Computed values

- monoclinic FeNbO4 in #13: r2SCAN+U (remark: without LO-TO splitting) highest zone-center phonon 807 cm⁻¹; vs expt.: highest zone-centre phonon 818 cm⁻¹ (monoclinic, ordered wolframite type, powder, Raman)
- ZnScVO4 in C2/m: r2SCAN+U (remark: has imaginary modes; without LO-TO splitting) highest zone-center phonon 653 cm⁻¹
- cesium ytterbium chloride Cs2YbCl4 in #139: r2SCAN+rVV10 (remark: without LO-TO splitting) highest zone-center phonon 263 cm⁻¹
- gallium vanadium oxide Ga2V3O8 in #15: r2SCAN+U (remark: without LO-TO splitting) highest zone-center phonon 754 cm⁻¹
- RbCd(CO3)F in P-6m2: r2SCAN (remark: has imaginary modes; without LO-TO splitting) highest zone-center phonon 1471 cm⁻¹; vs expt.: highest zone-centre phonon 1442 cm⁻¹ (powder, FTIR absorption in KBr)
- y-Y2Si2O7: r2SCAN (remark: without LO-TO splitting) highest zone-center phonon 1082 cm⁻¹
- sodium gadolinium molybdenum oxide Na5GdMo4O16 in #88: r2SCAN (remark: without LO-TO splitting) highest zone-center phonon 935 cm⁻¹
- H2 O6 S1 Th1 in #62: r2SCAN (remark: without LO-TO splitting) highest zone-center phonon 3737 cm⁻¹